{"compound": "SnS2", "space_group": "I41/amd", "method": "PBEsol", "a-axis lattice constant [Å]": 7.325, "unit-cell edge length c [Å]": 10.35}
{"compound": "zincblende AlP", "space_group": "No. 216", "system": "(110) facet, thickness t = 9.7 Å", "method": "LDA", "conduction band minimum below the vacuum level [eV]": 4.94}
{"compound": "NiBrI", "space_group": "R3m", "system": "Cl substituting for I, 1 in 8", "method": "PBE+D3(BJ)", "maximum local spin moment [μ_B]": 1.306}
{"compound": "orthorhombic GeCu₂O₄", "space_group": "No. 70", "system": "Sb-on-Ge substitution, 1/4 substitution", "method": "PBE+D3", "remark": "doubtful: it includes the strain energy of another functional's geometry", "substitution energy E_sub [eV]": 1.75}
{"compound": "monoclinic platinum germanide Pt₃Ge", "space_group": "No. 12", "system": "(010) facet, thickness t = 7.8 Å", "method": "PBEsol", "specific surface energy [J/m2]": 2.06}
{"compound": "tetragonal hafnium carbide HfC", "space_group": "No. 139", "system": "neutral C-site vacancy, in-plane strain: -0.8% biaxial, plane: (001), cell size: 32 atoms, μ_C at the C-rich limit", "method": "MACE-MPA-0 (machine-learned potential)", "defect formation energy [eV]": 1.48}
{"compound": "orthorhombic tungsten niobium oxide WNbO₄", "space_group": "No. 65", "method": "PBE", "ΔHf [eV/atom]": -2.18}
{"compound": "KNaAl2Te4", "space_group": "I422", "method": "rev-vdW-DF2", "volume per atom [Å³ per atom]": 30.3}
{"compound": "HfTiSe4", "space_group": "I41/amd", "system": "(110) surface, 12.5 Å film", "method": "PBEsol", "valence band maximum below the vacuum level [eV]": 5.91}
{"compound": "monoclinic GeSiN₂O", "space_group": "No. 4", "system": "(100) facet, thickness t = 9.7 Å", "method": "PBE", "remark": "doubtful", "minimum interatomic distance [Å]": 1.611}
{"compound": "titanium silicide TiSi", "system": "slab model of the (010) surface, t ≈ 7 Å, outermost Si atoms replaced with Cu", "method": "PBEsol", "electronic density of states near the Fermi level (within about 0.2 eV) [states/eV per atom]": 1.123, "maximum local spin moment [μ_B]": 0.000}
{"compound": "Pd", "system": "(111) facet, thickness t = 17.9 Å", "method": "rSCAN", "calculated VBM–CBM gap [eV]": 0.00, "experiment": "bulk Pd (Fm-3m): band gap = 0 eV (a metal, no gap)"}
{"compound": "cubic cadmium zinc telluride Cd₃ZnTe₄", "space_group": "No. 215", "system": "Se-on-Te substitution, 1/16 substitution", "method": "PBE", "a-axis lattice constant [Å]": 6.460, "mean distance between the dopant and its 4 nearest neighbours [Å]": 2.668, "change in average atomic volume [%]": -1.214}
{"compound": "Al2AsSb", "space_group": "R3m", "system": "(11-20) surface, 6.3 Å film", "method": "LDA", "workfunction [eV]": 5.11}
{"compound": "monoclinic molybdenum aluminum boride MoAlB", "space_group": "No. 15", "system": "Sn-on-Al substitution, 1/10 substitution", "method": "PBEsol", "electronic density of states near the Fermi level (within about 0.4 eV) [states/eV per atom]": 0.253}
{"compound": "tetragonal Ca₂SeS", "space_group": "No. 123", "method": "LDA", "remark": "doubtful: it includes the strain energy of another functional's geometry", "alloy formation enthalpy from the Fm3̄m parent compounds CaS and CaSe [meV/atom]": 16.28}
{"compound": "molybdenum sulfide MoS₂", "system": "neutral antisite S on the Mo sublattice in a sheet, in-plane strain εxx = εyy = -2.4%, 36 atoms per cell", "method": "RPBE", "valence band maximum below the vacuum level [eV]": 5.26}
{"compound": "orthorhombic tungsten iridium oxide WIr₃O₈", "space_group": "No. 65", "system": "N-on-O substitution (site 1 of 3), 1/16 substitution", "method": "PBE", "substitution energy E_sub [eV]": 1.53}
{"compound": "rhombohedral CdTl₂In₂As₄Se", "space_group": "No. 160", "method": "PBE", "ΔHf [eV/atom]": -0.15}
{"compound": "rhombohedral LiNO₃", "space_group": "No. 167", "method": "AM05", "remark": "doubtful: it includes the strain energy of another functional's geometry", "ΔHf [eV/atom]": -1.01, "experiment": "formation enthalpy = -115.47 kcal/mol, or -1.0015 eV/atom (298 K)"}
{"compound": "monoclinic MnBiS₂Cl", "space_group": "No. 12", "system": "neutral antisite Bi on the Mn sublattice (next to 4 Cl and 2 S), 30-atom supercell", "method": "PBEsol", "average outward displacement of the defect's nearest neighbors [Å]": 0.186, "largest displacement magnitude among host-lattice atoms [Å]": 0.206}
{"compound": "Ta3WN4", "space_group": "P-6m2", "system": "Bi substituting for W, 1 in 4", "method": "SCAN", "remark": "doubtful: it includes the strain energy of another functional's geometry", "substitution energy E_sub [eV]": 4.47}
{"compound": "HfZr2TiO8", "space_group": "Fmm2", "system": "N substituting for O (4-fold site), 1 in 16", "method": "r2SCAN", "total magnetization of the cell [μ_B]": 0.999, "maximum local spin moment [μ_B]": 0.501}
{"compound": "Sn4Se5S3", "space_group": "Cm", "system": "sheet, 1 layer", "method": "r²SCAN+D3(BJ)-ATM", "remark": "doubtful", "electron effective mass m* [m_e]": 0.33}
{"compound": "hcp Cu", "system": "(101̄0) facet, thickness t = 10.9 Å", "method": "PBEsol", "average nearest-neighbor distance [Å]": 2.491, "z_max − z_min of the slab's atomic positions [Å]": 9.308, "minimum interatomic distance [Å]": 2.461}
{"compound": "rocksalt PbSe", "system": "(001) facet, thickness t = 6.2 Å", "method": "r2SCAN", "average nearest-neighbor distance [Å]": 2.789, "z_max − z_min of the slab's atomic positions [Å]": 2.833, "minimum interatomic distance [Å]": 2.789}
{"compound": "orthorhombic GeSiO₄", "space_group": "No. 65", "system": "(010) facet, thickness t = 12.2 Å", "method": "PBEsol", "calculated VBM–CBM gap [eV]": 2.37}
{"compound": "B3 MgO", "method": "MACE-MPA-0 (machine-learned potential)", "volume per atom [Å³ per atom]": 12.2, "experiment": "MgO (Fm-3m): volume = 9.28 Å³/atom (77 K, diffraction)"}
{"compound": "HfZr3CN3", "space_group": "Amm2", "method": "r2SCAN", "electronic density of states near the Fermi level (within about 0.4 eV) [states/eV per atom]": 0.264}
{"compound": "AlB2", "system": "(10-11) film, about 12 Å thick, with Zr for the outermost Al", "method": "PBEsol", "electronic density of states near the Fermi level (within about 0.2 eV) [states/eV per atom]": 0.207}
{"compound": "rocksalt LiCl", "space_group": "No. 225", "system": "(110) facet, thickness t = 9.0 Å", "method": "HSE06@PBE", "valence band maximum below the vacuum level [eV]": 7.59}
{"compound": "trigonal indium gallium nitride In₅GaN₆", "space_group": "No. 157", "system": "(101̄0) facet, thickness t = 15.6 Å", "method": "optB88-vdW", "conduction band minimum below the vacuum level [eV]": 5.22}